Simulation summary

In experiments on ScAgSn (P-62m), the volume is 20.94 Å³/atom (293 K, diffraction). We ran DFT-r2SCAN on ScAgSn (P-62m) and found that its volume is 21.3 Å3/atom.
When GaCr₄Se₈ (Imm2) is calculated with DFT-PBE, the volume is 21.9 Å3/atom.